Calculated properties

Q: What does DFT (PBEsol) give for LiFe6SiGe3 in R3m?
A: The volume is 12.1 Å³ per atom.

Task: estimate the DFT-LDA result for a film with its surfaces parallel to the (0001) planes of Mg3Sn (about 10 Å thick).
Answer: density of states within about 0.2 eV of the Fermi level 0.358 states/eV per atom

Q: What does DFT (PBEsol) give for PbFCl-type BaFI?
A: The lattice constant a is 4.613 Å, the lattice constant c is 7.898 Å, the density is 5.598 g/cm³, the mean distance to the nearest neighbour is 2.969 Å and the shortest distance between two atoms is 2.675 Å.
As measured, it has a = 4.654, c = 7.962 Å (diffraction). As measured, BaFI (P4/nmm) has a density of 5.45 g/cm³ (Eu-doped).

Q: What does DFT (PBE) give for a substitutional Nb impurity at the Zr site (next to 3 C and 3 N) in Zr4CN3 in R-3m, no. 166 (1 in 16)?
A: The density of states within about 0.4 eV of the Fermi level is 0.292 states/eV per atom.

Q: What does DFT (PBE) give for the (11-20) surface of wurtzite CuCl in P63mc (7.7 Å film)?
A: The mean distance to the nearest neighbour is 2.268 Å, the distance between the film's outermost nuclei is 5.988 Å and the shortest distance between two atoms is 2.233 Å.

Q: What does optB86b-vdW give for Sn3O4 in P4_2/mbc, no. 135 (remark: doubtful: it includes the strain energy of another functional's geometry)?
A: The formation energy is -1.67 eV per atom.

Task: estimate the DFT (PBE) result for ordered Sn0.5Ge0.5O2 in Cmmm, no. 65.
Answer: volume 11.4 Å³ per atom

Q: What does optB86b-vdW give for the (100) surface of Co2ZrSi2 in I4/mmm (7.4 Å film)?
A: The density of states within about 0.2 eV of the Fermi level is 1.012 states/eV per atom.